| formula | symmetry | system | theory | remark | result | experiment |
|---|---|---|---|---|---|---|
| rhombohedral HfTaGaC (hafnium tantalum gallium carbide) | R3m | - | PBEsol | metallic, and in good metals electrons carry most of the heat | mean sound velocity (Debye average) 3.09 km s⁻¹; max. P-wave velocity V_P over all directions 5.52 km s⁻¹; speed of the slowest acoustic mode in its slowest direction 2.31 km s⁻¹; polycrystalline acoustic impedance 61.6 MRayl; Cahill minimum thermal conductivity κ_min at room temperature 0.88 W m-1 K-1 | - |
| cubic VBr₄ (vanadium bromide) | P4̄3m | - | r2SCAN+U+rVV10 | - | maximum local magnetic moment 1.00 Bohr magnetons; saturation magnetic polarisation J_s 0.00 T; magnetic energy difference ΔE = E_other − E_FM (lowest-energy other order) -2 meV per magnetic atom | - |
| orthorhombic K₃InP₂ (potassium indium phosphide) | Ibam | - | r2SCAN+rVV10 | - | mean atomic volume 30.8 Å^3/atom | - |
| rhombohedral ScMoO₃ (scandium molybdenum oxide) | R3̄ | - | r2SCAN | - | net magnetization 0.00 μB/atom | - |
| cubic Rb₂Sn₂O₃ (rubidium tin oxide) | I2₁3 | gap: G0W0, wavelength: 450, thickness: 500 | G0W0 from r2SCAN | - | calculated G0W0 band gap to which the spectrum is shifted 2.81 eV | - |
| triclinic PbAuF₈ (lead gold fluoride) | P1̄ | - | HSE06 | - | maximum local magnetic moment 0.46 Bohr magnetons; saturation magnetic polarisation J_s 0.00 T; magnetic energy difference ΔE = E_other − E_FM (lowest-energy other order) -5 meV per magnetic atom | - |
| TlHgBr3 | Cmcm | - | HSE06 | - | calculated minimum direct energy gap 2.63 eV | - |
| rhombohedral Tl₄BaSnTe₄ (thallium barium tin telluride) | R3̄m | - | r2SCAN+rVV10 | - | mean sound velocity (Debye average) 1.42 km s⁻¹; max. P-wave velocity V_P over all directions 2.59 km s⁻¹; speed of the slowest acoustic mode in its slowest direction 1.08 km s⁻¹; polycrystalline acoustic impedance 17.2 MRayl; Cahill minimum thermal conductivity κ_min at room temperature 0.25 W m-1 K-1 | - |
| tetragonal LiNdO₂ (lithium neodymium oxide) | P4/mmm | - | r2SCAN | - | crystal density 6.22 g/cc; formation energy ΔE_cp relative to the most competing phases 155 meV per atom | - |
| tetragonal CrHfF₆ (chromium hafnium fluoride) | I4/mmm | - | r2SCAN+rVV10 | - | net magnetization 0.00 μB/atom | - |
| monoclinic Ra₂BiO₃I | P2₁/m | - | r2SCAN+rVV10 | - | formation energy -2.18 eV/atom | - |
| Fe2AlB2 | Cmmm | - | PBE | - | mean atomic volume 9.2 Å^3/atom | volume 9.28 Å³/atom (diffraction) |
| tetragonal Rb₃Zn₆Ge₂Sb₄ | I4/mmm | - | r2SCAN+rVV10 | - | crystal density 5.35 g/cc; formation energy ΔE_cp relative to the most competing phases 121 meV per atom; cohesive energy per atom 2.31 eV/atom; N(E_F) 0.28 per eV per atom | - |
| tetragonal Pr-Pd-Bi compound PrPd₂Bi₂ | P4/nmm | - | r2SCAN | - | crystal density 10.38 g/cc; formation energy ΔE_cp relative to the most competing phases 117 meV per atom; N(E_F) 0.42 per eV per atom | - |
| cubic Cs₃Sb | Fm3̄m | - | r2SCAN+rVV10 | - | formation energy -0.57 eV/atom | - |
| KOs2O6 | P4/mmm | - | PBE | - | net magnetization 0.00 μB/atom | - |
| Rb2Y9Se9 | I4/mmm | - | r2SCAN | - | formation energy -1.77 eV/atom | - |
| rhombohedral ordered Ba₀.₅Sr₀.₅CO₃ | R3̄c | - | r2SCAN | - | mean atomic volume 15.5 Å^3/atom | - |
| rhombohedral YCuTe₂ (yttrium copper telluride) | R3̄m | - | r2SCAN | - | net magnetization 0.00 μB/atom | - |
| orthorhombic NaBa₂Nb₃O₁₀ (sodium barium niobium oxide) | Amm2 | - | r2SCAN | - | net magnetization 0.00 μB/atom | - |
| monoclinic Tc-Al compound Tc₂Al₅ | C2/m | - | BEEF-vdW | - | formation energy -0.47 eV/atom | - |
| monoclinic TeOF₂ | P2₁ | - | r2SCAN+rVV10 | - | formation energy -1.83 eV/atom | - |
| orthorhombic TiCr₂H₆ (titanium chromium hydride) | Immm | - | r2SCAN | - | formation energy -0.18 eV/atom | - |
| cubic SbCl₃ | I4̄3m | - | r2SCAN | - | mean atomic volume 48.9 Å^3/atom | - |
| tetragonal Rh-Cu compound RhCu₂ | I4/mmm | - | r2SCAN | - | crystal density 10.29 g/cc; formation energy ΔE_cp relative to the most competing phases 65 meV per atom; cohesive energy per atom 4.35 eV/atom; N(E_F) 0.80 per eV per atom | - |
| tetragonal Sr-Tl-Bi compound Sr₂TlBi₅ | I4/mmm | - | r2SCAN | - | net magnetization 0.00 μB/atom | - |
| V2SbP | Cmcm | - | r2SCAN | - | maximum local magnetic moment 1.48 Bohr magnetons; saturation magnetic polarisation J_s 0.00 T; magnitude of the spin polarisation of the Fermi-level density of states 0.0 %; magnetic energy difference ΔE = E_other − E_FM (lowest-energy other order) -134 meV per magnetic atom | - |
| cubic Ta-Ni compound TaNi | Pm3̄m | - | r2SCAN | - | crystal density 13.91 g/cc; cohesive energy per atom 6.35 eV/atom; N(E_F) 0.851 per eV per atom | - |
| CsAuTeS2 | C2/c | - | DD-r2SCANH with spin-orbit coupling | - | calculated E_gap 2.58 eV | - |
| tetragonal CaLa₄As₂Te | I4/mcm | - | PBE | - | maximum local magnetic moment 0.04 Bohr magnetons; saturation magnetic polarisation J_s 0.02 T; magnitude of the spin polarisation of the Fermi-level density of states 20 % | - |
| hexagonal YInO₃ (yttrium indium oxide) | P6₃cm | - | r2SCAN | - | mean atomic volume 14.0 Å^3/atom | volume 13.86 Å³/atom (diffraction) |
| orthorhombic CuBr (copper bromide) | Cmcm | - | r2SCAN+D4 | - | formation energy -0.24 eV/atom | CuBr (sphalerite, F-43m): formation enthalpy -104.6 kJ/mol |